DFT results

Q: What does HSE12 give for C11b AlCr<sub>2</sub> in I4/mmm (ε = +2% along [100], all other strain components zero)?
A: The min. optical phonon freq. at Γ (imag. as negative) is 261.5 1/cm.

Task: estimate the DFT-PBEsol result for SrNiRuGe2 in I-4m2 (-3% biaxial strain in the (001) plane) (remark: without LO-TO splitting).
Answer: top zone-centre optical mode 303 1/cm

Q: What does DFT-PBEsol give for CsH<sub>4</sub>LiN<sub>2</sub> in Pm?
A: The electron band mass is 0.44 m₀.

Task: estimate the DFT (r2SCAN) result for Pt4Ag in R-3m.
Answer: average volume per atom 15.6 Å3/atom

Q: What does DFT (LDA) give for As<sub>2</sub>MgO<sub>6</sub> in P-31m?
A: The calculated E<sub>g</sub> (direct) is 3.326 eV.

Q: What does hybrid DFT (HSE06) give for BeS<sub>3</sub>Zn<sub>2</sub> in Imm2 (at 3 gigapascals)?
A: The calculated bandgap energy is 4.07 eV.

Q: What does DFT (r2SCAN) give for Cu<sub>5</sub>SeZn in P4/mmm (fixed Ni<sub>5</sub>ZnSe cell)?
A: The mean density of states in a window of roughly ±0.2 eV centred on E<sub>F</sub> is 0.252 states/eV per atom.

Q: What does r2SCAN+D3(BJ) give for trigonal Se in P3121?
A: The average volume per atom is 27.0 Å3/atom.
In experiments on it, the volume is 26.10 Å³/atom (diffraction).

Q: What does SevenNet-0 (machine-learned potential) give for SnSi3 in Cm (+3% biaxial strain in the (001) plane) (remark: without LO-TO splitting)?
A: The top zone-centre optical mode is 411 1/cm.

Q: What does DFT-PBEsol give for cadmium germanium phosphide chalcopyrite (-0.5% equibiaxial strain in (001)) (remark: without LO-TO splitting)?
A: The top zone-centre optical mode is 380 1/cm.

Q: What does LAK give for MgNSY in P4/mmm?
A: The ΔH<sub>f</sub> is -1.56 eV atom⁻¹.

Q: What does LDA (VWN) give for CoNb<sub>5</sub> in P2/m?
A: The mean density of states in a window of roughly ±0.4 eV centred on E<sub>F</sub> is 1.032 states/eV per atom.

Q: What does MS2 give for BrCl<sub>2</sub>I<sub>3</sub>In<sub>2</sub>Mg<sub>2</sub> in Fmmm?
A: The electron band mass is 0.29 m₀.

Q: What does r2SCAN+rVV10 give for Co3NiMn4 in Im-3m?
A: The average volume per atom is 11.6 Å3/atom.

Task: estimate the PET-OMat-S (machine-learned potential) result for GeRu in Pm-3m.
Answer: average volume per atom 14.0 Å3/atom

Q: What does PET-OMat-S (machine-learned potential) give for zinc silicate-III (-0.5% equibiaxial strain in (010))?
A: The average volume per atom is 12.9 Å3/atom.
When unstrained Zn2SiO4 (R-3) is measured, the volume is 12.46 Å³/atom (diffraction).